DFT results

1. Ba2Lu2O5 (Ima2, No. 46), biaxially strained by +1.5% in the (100) plane: PBEsol (remark: doubtful) hole effective mass mh* harmonically averaged over directions 0.866 m0
2. DyPdCu3Au (R3m, No. 160): PBEsol ΔHf -0.39 eV atom⁻¹
3. W2Hf2C3 (C2/m, No. 12): LDA theoretical electronic band gap 0.00 eV
4. Zr6RuCd2 (P-62m, No. 189): SCAN (remark: doubtful: it includes the strain energy of another functional's geometry) ΔHf -0.24 eV atom⁻¹
5. BaCaCdSb2 (Cmc21): HSE06 mean atomic volume 33.4 Å³/atom
6. CdCoO2 (P4/nmm, No. 129): PBEsol (remark: not the ground state; without LO-TO splitting) highest-frequency Γ mode without LO–TO splitting 522 cm⁻¹
7. Na2ScCrSe4 (P2/m), spins up-up-down: B1WC max. atomic spin moment ms 3.059 Bohr magnetons, ΔE relative to the FM-initialised state 13.02 meV per Cr atom
8. 3R-CaGe2: LAK DOS within ~0.2 eV of EF 0.130 states/eV per atom
9. C40 WSi2, [1-100] axis strained uniaxially by -0.8%: HSE06 theoretical electronic band gap 0.43 eV; vs experiment: WSi2 (hexagonal, P6222): band gap 0.4 eV (film, thermal gap from intrinsic region above 800 K, metastable phase, sheet resistivity vs temperature)
10. CaPt2As (I-42d, No. 122): PET-MAD-S 1.6 (machine-learned potential) ΔHf -0.66 eV atom⁻¹
11. Cd3PbS3Se (Amm2, No. 38): LDA effective mass of electrons 0.19 m0
12. Zr4RuCo (I422): RPA@r2SCAN ΔHf -0.28 eV atom⁻¹
13. PdGe (Cmcm, No. 63): r2SCAN theoretical electronic band gap 0.00 eV
14. BaSr3Zr4O12 (Amm2): LAK (remark: doubtful) hole effective mass mh* harmonically averaged over directions 2.036 m0
15. K2MoO4 (Fd-3m, No. 227): HSE06 theoretical electronic band gap 6.27 eV
16. Mn7NiN2 (P4/mmm, No. 123): HSE06 (remark: doubtful) max. atomic spin moment ms 3.866 Bohr magnetons
17. ordered Zr2In0.5Ga0.5 (C2/m, No. 12): SevenNet-0 (machine-learned potential) (remark: doubtful: it relaxed to a cell whose proportions differ from the given one's by over 8%) ΔHf -0.32 eV atom⁻¹
18. Hf3Al (Pm-3n, No. 223): PET-OMat-S (machine-learned potential) (remark: without LO-TO splitting) highest-frequency Γ mode without LO–TO splitting 248 cm⁻¹
19. TiPtS2Te2 (P2/m): rSCAN DOS within ~0.2 eV of EF 0.266 states/eV per atom
20. wurtzite CdSe, [1-100] axis strained uniaxially by +1.2%: Stillinger-Weber (force field) mean atomic volume 27.8 Å³/atom; vs experiment: unstrained CdSe (P63mc): volume 28.05 Å³/atom (diffraction)
21. Pb2Si3O8 (C2/m, No. 12): r2SCAN (remark: doubtful: it relaxed to a cell whose proportions differ from the given one's by over 8%) ΔHf -2.40 eV atom⁻¹
22. Ti5Co4Pt (P4/mmm, No. 123): PBEsol DOS within ~0.2 eV of EF 1.106 states/eV per atom, DOS spin polarization near EF 15.23 %, max. atomic spin moment ms 0.604 Bohr magnetons
23. Ti3Fe4Ga (P4/mmm, No. 123): SevenNet-l3i5 (machine-learned potential) mean atomic volume 12.7 Å³/atom
24. BaPdSiGe2 (I4mm), +2.25% biaxial strain in the (001) plane, other dimensions held: r2SCAN mean nearest-neighbour distance 2.739 Å, shortest center-to-vertex distance in the Ge coordination polyhedron 2.590 Å, distance from germanium to the furthest atom in its first coordination sphere 2.719 Å